Q: What does AM05 give for In$_2$Li$_2$SiSe$_6$ (Cc)?
A: The ΔH$_f$ is -0.7 eV/atom.

Q: What does LDA give for zircon-type erbium orthovanadate?
A: The ΔH$_f$ is -3.4 eV/atom.

Task: estimate the PBEsol result for gadolinium scandate (Pnma).
Answer: ΔH$_f$ -3.6 eV/atom

Task: estimate the rVV10 result for AlSc$_2$ (P6$_3$/mmc).
Answer: ΔH$_f$ -0.3 eV/atom

As measured, GaPd2 (Pnma) has a formation enthalpy of -193.2 kJ/mol (powder, direct synthesis calorimetry).
Q: What does optB86b-vdW give for GaPd$_2$ (Pnma)?
A: The ΔH$_f$ is -0.6 eV/atom.

Experiment gives TiF3 (R-3c) a formation enthalpy of -343.1 kcal/mol, or -3.72 eV/atom (298 K).
Q: What does optB88-vdW give for rhombohedral TiF3 (R-3c)?
A: The ΔH$_f$ is -3.5 eV/atom.

In the lab, CuFeO2 (R-3m) shows a formation enthalpy of -127.3 kcal/mol (single crystal, 298 K).
Q: What does B3LYP give for delafossite CuFeO2 (R-3m)?
A: The ΔH$_f$ is -1.4 eV/atom.

Q: What does r2SCAN-L give for BaGa4Se7 (Pc)?
A: The ΔH$_f$ is -1.0 eV/atom.